With GGA-PBEsol, we obtain for substitutional bismuth on the silicon site (BiSi) (site 5 of 5) in Si5C3Ge2 (Cm) (1 in 15) a substitution energy E_sub of 1.71 eV. With LDA, we obtain for NbCl4 (C2/m) an electron band mass of 2.05 m0. With LDA, we obtain for W5Mo (Cmmm) a D(E) averaged from about 0.2 eV below to about 0.2 eV above E_F of 0.508 states/eV per atom. Calculations on the (111) surface of Cs2SnCl6 (Fm-3m) (17.3 Å film) with LDA yield an average nearest-neighbor distance of 2.670 angstrom, a film thickness (nucleus to nucleus) of 14.38 angstrom and a shortest interatomic distance of 2.423 angstrom. With GGA-PBE, we obtain for Ga6N2As3Sb (Cm) an E_form of -0.05 eV/atom. With HSE06@PBE, we obtain for Li2Sr2CTe(100) surface (Pmn2_1) (8.2 Å film) an EA of 2.13 eV. Calculations on cadmium gallate spinel with PBE0@PBE yield a calculated largest spacing between adjacent energy levels near the Fermi level of 3.763 eV and a calculated energy gap between occupied and unoccupied states of 3.763 eV. When it is measured, the band gap is 3.5 eV (powder, diffuse reflectance). With GGA-PBEsol, we obtain for Ba2SrHfTi2O9 (Cmmm) a mean atomic volume of 12.9 Å³/atom. Calculations on Si7Ge (Cm) with GGA-PBE yield a mean Ge–neighbor distance (4 nearest neighbors) of 2.412 angstrom and a mean Si–neighbor distance (4 nearest neighbors) of 2.381 angstrom. With LDA, we obtain for substitutional palladium on the lithium site (PdLi) in L12 Au3Li (25% Pd) a D(E) averaged from about 0.4 eV below to about 0.4 eV above E_F of 0.286 states/eV per atom. Calculations on a nanosheet of beta-indium monoselenide (3 layers) with HSE06+D3(BJ)-ATM yield a calculated E_g (direct) of 1.625 eV. Experiment gives bulk InSe (P63/mmc) a band gap of 1.34 eV (12 K, photoluminescence). With GGA-PBE, we obtain for InCu3O2 (R-3m) a D(E) averaged from about 0.4 eV below to about 0.4 eV above E_F of 0.106 states/eV per atom. With PET-OMat-S (machine-learned potential), we obtain for PtNiGeSi (P4mm) a polycrystalline shear modulus in the Voigt-Reuss-Hill approximation of 45.44 GPa, a Young's modulus (Voigt–Reuss–Hill average) of 123.8 GPa, a C11 of 157.9 GPa, a C12 of 133.1 GPa, a C13 of 125.5 GPa and a C33 of 311.9 GPa. Calculations on ScZnInO4 (R3m) with MACE-MPA-0 (machine-learned potential) yield a mean atomic volume of 13.1 Å³/atom. Calculations on Cs5Ca2As3 (I4/mmm) with RPBE yield an electron band mass of 0.24 m0. Calculations on MgZnTe2 (P-4m2) with WC yield a harmonic average of the effective mass of holes over crystal directions of 0.270 m0.